crystal & symmetry & method & remark & result & lab value \\
\hline
strontium gallium oxide (Sr3Ga4O9) & P-1, triclinic & HSE06 hybrid DFT & - & computed least direct gap 4.73 eV; computed band gap with spin-orbit coupling 4.68 eV; density 4.67 g/cm³; energy above competing phases -15 meV/atom & - \\
gallium antimonide (GaSb) & - & HSE06 hybrid DFT & - & computed least direct gap 0.75 eV; computed band gap with spin-orbit coupling 0.51 eV; density 5.50 g/cm³; energy above competing phases -252 meV/atom & band gap = 0.75 eV (zincblende, 300 K), band gap = 0.81 eV (zincblende, 4 K), density = 5.619 g/cm³ (single crystal, 293 K) \\
strontium zinc sulfide (Sr2ZnS3) & Pnma, orthorhombic & r2SCAN meta-GGA & - & computed least direct gap 2.80 eV & - \\
rubidium dysprosium oxide (RbDyO2) & R-3m, rhombohedral & HSE06 hybrid DFT & 4f levels left out & computed least direct gap 5.25 eV & - \\
rubidium barium phosphide (RbBaP) & Pnma, orthorhombic & HSE06 hybrid DFT & - & computed least direct gap 1.74 eV; density 3.79 g/cm³; energy above competing phases 1 meV/atom & - \\
KHg(NO3)Cl2 & P63/mmc, hexagonal & HSE06 hybrid DFT & - & computed least direct gap 5.15 eV & - \\
lithium hafnium oxide (Li2HfO3) & Cmmm, orthorhombic & HSE06 hybrid DFT & - & computed least direct gap 6.23 eV; computed band gap with spin-orbit coupling 5.71 eV & - \\
BaMg2In6O12 & P-6 & HSE06 hybrid DFT & - & computed least direct gap 3.37 eV; computed band gap with spin-orbit coupling 3.37 eV; density 6.78 g/cm³; energy above competing phases 102 meV/atom & - \\
K3AuSn4 & Pmmn & HSE06 hybrid DFT & - & computed least direct gap 0.95 eV; computed band gap with spin-orbit coupling 0.81 eV & - \\
RbB3O5 & P212121, orthorhombic & HSE06 hybrid DFT & - & computed least direct gap 7.23 eV & - \\
BiInO4 & P2/c & HSE06 hybrid DFT & - & computed least direct gap 1.10 eV; computed band gap with spin-orbit coupling 1.14 eV & - \\
calcium vanadium oxide (Ca3V4O13) & C2/c, monoclinic & HSE06 hybrid DFT & - & computed least direct gap 4.66 eV & - \\